HfCuGe (I4/mmm): calculated and measured properties

Lattice constant c
- experiment: 13.499 Å (single crystal, single-crystal X-ray diffraction)
- calculated, PBEsol: 13.34 Å

Lattice constant a
- experiment: 3.764 Å (single crystal, single-crystal X-ray diffraction)
- calculated, PBEsol: 3.741 Å